Compound	Symmetry	System	Theory	Remark	Result	expt.
TaHfSe4	P2/m	sheet, 1 layer	DFT-LDA	-	work function 5.10 eV	-
ordered Na0.5Li0.5Pt2	F-43m	substitutional lead impurity at the sodium site, 1 in 4	DFT (PBE)	-	electronic density of states near the Fermi level (within about 0.4 eV) 0.382 states/eV per atom	-
SiSe2	Ibam	B substituting for Si, 8.33% B	HSE06 hybrid DFT	-	computed largest energy gap near the Fermi level 1.779 eV; computed energy separation between the highest filled and lowest empty states 0.375 eV; net spin magnetic moment per cell 1 μB; max. atomic spin moment m_s 0.132 μB	undoped SiSe2 (phase not stated): band gap 2.4 eV
cubic K3Sb	Fm-3m	neutral vacancy on the antimony sublattice, 32-atom cell	HSE06 hybrid DFT	-	net spin magnetic moment per cell 1 μB; max. atomic spin moment m_s 0.022 μB	-
MoNbSe4	Pmma	two-dimensional crystal, 1 layer	r²SCAN+D3(BJ)-ATM	-	work function 5.64 eV	-
NiAs-type MnSb	P63/mmc	(11-20) surface, 6.1 Å film	DFT (PBE)	-	electronic density of states near the Fermi level (within about 0.4 eV) 0.647 states/eV per atom; degree of spin polarisation around E_F -2.29 %; max. atomic spin moment m_s 3.587 μB	-
bcc Sn	Im-3m	-	DFT (PBEsol)	-	cell volume per atom 26.1 Å^3/atom	Sn (I41/amd): volume 27.05 Å³/atom (diffraction)
CdO2Pb	P4mm	two-dimensional crystal, 2 layers	PBE0@PBE	doubtful	valence band maximum below the vacuum level 5.35 eV	-
GeMg2Se3	P-3m1	(11-20)-oriented surface, 7.9 Å film	rev-vdW-DF2	-	valence band maximum below the vacuum level 5.06 eV	-
ordered CdSe0.5Te0.375S0.125	R3m	-	PET-OMAD-S (machine-learned potential)	-	C44 11.54 GPa; maximum zone-centre vibrational frequency of the computational cell 244.8 cm^-1; mixing energy relative to Cd2SeTe and Cd2SeS in the R3m structure 6.665 meV per atom	-
ordered W0.5Mo0.5SeTe	P3m1	-	PBE+D3(BJ)	-	computed largest energy gap near the Fermi level 0.606 eV; computed energy separation between the highest filled and lowest empty states 0.606 eV	-
omega-phase Zr	-	neutral vacancy (14-fold site), 36-atom cell, from the pure elements	PET-OMAD-S (machine-learned potential)	-	E_form 2.59 eV	-